Pb₂Sn₂Se₃Te (space group P4/mmm, #123) by DFT (LDA) → wavenumber of the lowest-lying optical phonon at the Brillouin zone centre (negative if imaginary) -56.53 cm^-1
K2Hg2PSb (space group P-6m2) by MACE-MPA-0+D3(BJ) (machine-learned potential) → C44 13.85 GPa
CrTiN₂ (space group P4/mmm, #123), -1.2% (110) biaxial strain by DFT (PBEsol) → average DOS within approximately ±0.2 eV of the Fermi level 0.418 states/eV per atom, Fermi velocity averaged over the Fermi surface 4.745 10⁵ m/s, spin polarization near the Fermi level 10.02 %, maximum local spin moment 1.977 Bohr magnetons, energy relative to the unstrained structure 5.818 meV atom⁻¹, mean in-plane stress (negative in compression) -8.822 GPa
Al₃PAs₂ (space group P3m1, #156), +1.5% (11-20) biaxial strain by GFN1-xTB (tight binding) → volume per atom 21.9 Å³ per atom
ZnLiP (space group F-43m, #216), -1% (001) biaxial strain by DFT (PBE) → wavenumber of the lowest-lying optical phonon at the Brillouin zone centre (negative if imaginary) 228.8 cm^-1, mean electronic dielectric constant ε_∞ 9.909, isotropically averaged refractive index n(λ → ∞) 3.148
HfSSe, nanosheet by hybrid DFT (HSE06) → calculated bandgap energy 1.43 eV
BAlAsSb (space group P3m1, #156) by DFT (PBE) → calculated bandgap energy 0.58 eV
anatase TiO₂ (space group I4₁/amd, #141), +2% (001) biaxial strain by B3LYP → calculated bandgap energy 3.71 eV; vs experiment: unstrained TiO2 (anatase, I41/amd): band gap 3.28 eV (commercial powder, 9 m2/g)
CoCuIn3 (space group P3m1), +1% biaxial strain in the (11-20) plane by DFT (PBE) → cell parameter a 4.510 Å, cell length c 5.447 Å, density ρ 8.161 g/cc, average nearest-neighbour interatomic distance 2.671 Å, d_min(In–first shell) 2.639 Å, longest center-to-vertex distance in the In coordination polyhedron 3.402 Å
zincblende GaN (space group F-43m, #216) by LAK → volume per atom 11.8 Å³ per atom; vs experiment: GaN (P63mc): volume 11.52 Å³/atom (diffraction)
rutile HfO₂ (space group P4₂/mnm, #136) by DFT (PBE) → C13 144.3 GPa, C33 466.4 GPa, C44 104.2 GPa, aggregate shear-wave velocity V_S 3.373 km/s, Debye temperature from elastic constants 480.2 K; vs experiment: HfO2 (P21/c): Debye temperature 484 K (polycrystal, from elastic constants, from sonic-resonance elastic moduli)
La4MgOS6 (space group P63mc) by MACE-MPA-0 (machine-learned potential) → volume per atom 22.4 Å³ per atom
MoWTi₂C₄ (space group C2/m, #12), +1% (001) biaxial strain by DFT (PBE) → volume per atom 10.4 Å³ per atom
Al₃In₃AsSb₅ (space group Pmm2, #25) by MACE-MPA-0+D3(BJ) (machine-learned potential) (remark: without LO-TO splitting) → highest-frequency Γ mode without LO–TO splitting 306 cm^-1
ZrSi3O8 (space group P-4m2), at 12 GPa by mBJ → calculated bandgap energy 4.40 eV
Mn4CP2 (space group P-62m) by DFT (PBE) → cell parameter a 9.265 Å, cell length c 3.073 Å
Cd2ZnS3 (space group P3m1) by LDA (VWN) → directionally averaged hole effective mass (harmonic mean) 0.291 m_0
BiTlS₂ (space group R-3m, #166) by DFT (r2SCAN) → melting temperature T_m 1002 K; vs experiment: melting point 740 °C
NiPt₃Ge₂Si₂ (space group Pm, #6) by DFT (PBEsol) → d_min(Pt–first shell) 2.421 Å, longest center-to-vertex distance in the Pt coordination polyhedron 3.023 Å
Mo₂WTa₂ (space group Fmmm, #69), +1.5% (001) biaxial strain by EAM (force field) → volume per atom 16.8 Å³ per atom
CaK₂C₂O₆ (space group R-3m, #166) by MACE-MPA-0 (machine-learned potential) → volume per atom 14.6 Å³ per atom; vs experiment: volume 13.76 Å³/atom (diffraction)
Mg₂GeSiO₆ (space group R3, #146) by rigid-ion Morse (force field) → polycrystalline shear modulus in the Voigt-Reuss-Hill approximation 88.38 GPa, Hill-averaged Young's modulus 230.2 GPa, C11 382.4 GPa, C12 158.6 GPa, C13 88.77 GPa, C33 327.3 GPa
BAl2N3 (space group P3m1) by HSE06@PBE → calculated bandgap energy 4.33 eV
BaPbH6 (space group R-3m) by SevenNet-0 (machine-learned potential) → volume per atom 13.8 Å³ per atom
Ni₇CoGe₄Si₄ (space group Pm, #6), -1% (010) biaxial strain by DFT (PBEsol) → average DOS within approximately ±0.4 eV of the Fermi level 0.298 states/eV per atom, energy relative to the unstrained structure 1.218 meV atom⁻¹, mean in-plane stress (negative in compression) -1.616 GPa
In2AlAs2Sb (space group Imm2), -2.4% biaxial strain in the (010) plane by DFT (PBEsol) → longest center-to-vertex distance in the Sb coordination polyhedron 2.743 Å, out-of-plane strain ε_⊥ for the (010) orientation 1.872 %
WMo3S8 (space group Pmm2), +2% biaxial strain in the (010) plane by PBE+D3(BJ) → longest center-to-vertex distance in the Mo coordination polyhedron 2.422 Å, out-of-plane strain ε_⊥ for the (010) orientation -0.655 %
10H-SiC (space group P3m1, #156) by SevenNet-l3i5 (machine-learned potential) → volume per atom 10.5 Å³ per atom; vs experiment: volume 10.34 Å³/atom (diffraction)
Ti₂CO (space group R-3m, #166), +2% equibiaxial strain in (11-20), other strain components zero by DFT (PBEsol) → average nearest-neighbour interatomic distance 2.130 Å, d_min(C–first shell) 2.097 Å, longest center-to-vertex distance in the C coordination polyhedron 2.108 Å
AlFe (space group Pm-3m, #221), -1% (001) biaxial strain by DFT (PBE) → density ρ 5.791 g/cc, average nearest-neighbour interatomic distance 2.490 Å, d_min(Fe–first shell) 2.490 Å, longest center-to-vertex distance in the Fe coordination polyhedron 2.490 Å, out-of-plane strain ε_⊥ for the (001) orientation 1.156 %; vs experiment: unstrained AlFe (Pm-3m): density 5.6 g/cm³
TiW₃S₄Se₄ (space group P-6m2, #187) by PBE+D3(BJ) → density ρ 7.700 g/cc, average nearest-neighbour interatomic distance 2.475 Å, cell parameter a 3.251 Å, cell length c 24.59 Å, mean distance d_avg of the 6 nearest atoms from the Ti site 2.412 Å
NiAl3 (space group R-3m), -0.75% biaxial strain in the (0001) plane by EAM (force field) → volume per atom 14.0 Å³ per atom